Computed values

FeCo₂ (C2/m, no. 12) was studied in PBEsol, where its lattice constant a equals 8.369 Å, its lattice constant b equals 3.918 Å, its lattice constant c equals 4.834 Å, its density equals 8.891 g/cm³, its mean distance to the nearest neighbour equals 2.382 Å and its β of the conventional cell equals 125.0 °.
Hf₄SeS (Amm2, no. 38) was studied in r2SCAN, where its lattice constant a equals 11.99 Å, its lattice constant b equals 3.406 Å, its lattice constant c equals 5.911 Å, its density equals 11.35 g/cm³, its mean distance to the nearest neighbour equals 2.691 Å and its mean distance from Se to its 6 nearest neighbours equals 2.741 Å.
Neutral O at an interstitial site (Oᵢ) in Pt₅S₅Se₄Te (P3m1, no. 156) (45-atom simulation cell) was studied in TM, where its density of states within about 0.4 eV of the Fermi level equals 0.233 states/eV per atom.
Al incorporated on the Si sublattice (Al(Si)) (next to 6 Cr and 4 Si) in Cr₃Si₄ (I4/mmm, no. 139) (1 of 20 replaced) was studied in r2SCAN, where its density of states within about 0.4 eV of the Fermi level equals 0.344 states/eV per atom.
Ni incorporated on the Co sublattice (Ni(Co)) in ThCr2Si2-type LaCo₂Si₂ (I4/mmm, no. 139) (1 of 10 replaced) was studied in MACE-MPA-0 (machine-learned potential), where its substitution energy equals -0.06 eV.
Within RS-DDH, GaTaO4 (I41md) is found to have a calculated widest gap near the Fermi level of 4.521 eV and a calculated gap between filled and empty levels of 4.521 eV. Experiment gives GaTaO4 (P2/c) a band gap of 4.61 eV (powder, diffuse reflectance).
Within PBEsol, Pb₅S₄Te (Immm, no. 71) is found to have a bulk modulus of 55 GPa.
the Mn₂Ni₄Zn₃(110) surface (C2/m, no. 12) (film thickness 9.9 Å) was studied in r2SCAN (remark: doubtful: it includes the strain energy of another functional's geometry), where its surface energy equals 1.89 J/m².